NaAgAs [No. 194] was studied in PET-MAD-S 1.6 (machine-learned potential), where its shear modulus (Hill average) equals 22.27 GPa, its Young's modulus (Hill average) equals 58.86 GPa, its elastic constant C11 equals 118.7 GPa, its elastic constant C12 equals 39.27 GPa, its elastic constant C13 equals 47.72 GPa and its elastic constant C33 equals 48.29 GPa.
Cu was studied in GFN1-xTB (tight binding), where its shear modulus (Hill average) equals 16.70 GPa, its Young's modulus (Hill average) equals 46.51 GPa, its elastic constant C11 equals 85.61 GPa, its elastic constant C12 equals 65.51 GPa, its elastic constant C44 equals 23.47 GPa and its Poisson's ratio (Hill average) equals 0.393. Experiment gives Cu (Fm-3m) a shear modulus of 46 GPa (298 K, annealed), a Young's modulus of 117 GPa (hard temper), a C11 of 170 GPa (single crystal, 300 K, ultrasonic pulse-echo), a C12 of 121.4 GPa (A1, single crystal, 298 K, adiabatic), a C44 of 75 GPa (cubic, single crystal, 298 K) and a Poisson's ratio of 0.33 (fcc, polycrystal).
Within PET-OMAD-S (machine-learned potential), Hf$_{2}$NbMoN$_{4}$ [No. 187] is found to have a shear modulus (Hill average) of 131.2 GPa, a Young's modulus (Hill average) of 339.6 GPa, an elastic constant C11 of 452.0 GPa, an elastic constant C12 of 179.6 GPa, an elastic constant C13 of 188.5 GPa and an elastic constant C33 of 457.0 GPa.
KSnSb [P63mc] was studied in PBEsol, where its shear modulus (Hill average) equals 13.41 GPa, its Young's modulus (Hill average) equals 33.70 GPa, its elastic constant C11 equals 45.17 GPa, its elastic constant C12 equals 15.61 GPa and its elastic constant C13 equals 14.43 GPa.
Si$_{3}$GeSn$_{2}$ [No. 156] was studied in PET-OMat-S (machine-learned potential), where its shear modulus (Hill average) equals 22.10 GPa, its Young's modulus (Hill average) equals 58.31 GPa, its elastic constant C11 equals 80.00 GPa, its elastic constant C12 equals 28.57 GPa, its elastic constant C13 equals 46.53 GPa and its elastic constant C33 equals 87.38 GPa.
Ga2B2PSb3 [R3m] was studied in MACE-MPA-0 (machine-learned potential), where its shear modulus (Hill average) equals 30.36 GPa, its Young's modulus (Hill average) equals 79.66 GPa, its elastic constant C11 equals 108.4 GPa, its elastic constant C12 equals 40.61 GPa, its elastic constant C13 equals 53.81 GPa and its elastic constant C33 equals 126.9 GPa.
Within r2SCAN, hexagonal diamond Si [No. 194] is found to have a shear modulus (Hill average) of 68.39 GPa, a Young's modulus (Hill average) of 166.1 GPa, an elastic constant C11 of 199.8 GPa, an elastic constant C12 of 52.94 GPa and an elastic constant C13 of 34.98 GPa. In the lab, Si (Fd-3m) shows a shear modulus of 64.1 GPa and a Young's modulus of 169 GPa (along cantilever length).
Within PBEsol, In3P2Sb [P3m1] is found to have a shear modulus (Hill average) of 25.43 GPa, a Young's modulus (Hill average) of 66.17 GPa, an elastic constant C11 of 93.03 GPa, an elastic constant C12 of 39.05 GPa, an elastic constant C13 of 32.41 GPa and an elastic constant C33 of 105.5 GPa.
Within MACE-MPA-0 (machine-learned potential), ordered Sn$_{0.5}$Si$_{0.5}$O$_{2}$ [No. 3] is found to have a shear modulus (Hill average) of 19.13 GPa and a Young's modulus (Hill average) of 48.49 GPa.
Nb6InSi [Pm-3] was studied in MACE-MPA-0 (machine-learned potential), where its shear modulus (Hill average) equals 71.70 GPa, its Young's modulus (Hill average) equals 184.5 GPa, its elastic constant C11 equals 269.3 GPa, its elastic constant C12 equals 81.38 GPa and its elastic constant C44 equals 59.77 GPa.
Within PET-MAD-S 1.6 (machine-learned potential), AuScSe2 [P3m1] is found to have a shear modulus (Hill average) of 11.22 GPa, a Young's modulus (Hill average) of 29.86 GPa, an elastic constant C11 of 79.65 GPa, an elastic constant C12 of 56.61 GPa, an elastic constant C13 of 9.76 GPa and an elastic constant C33 of 24.36 GPa.
Within PET-MAD-S 1.6 (machine-learned potential), NbAs [No. 194] is found to have a shear modulus (Hill average) of 96.17 GPa, a Young's modulus (Hill average) of 238.8 GPa and an energy relative to the I41md structure of 47.97 meV/atom.